First-principles data

compound; space group; experiment; functional; volume [Å³ per atom]
Heusler CuRh2Sn; Fm-3m; volume = 14.51 Å³/atom (diffraction); rSCAN; 14.7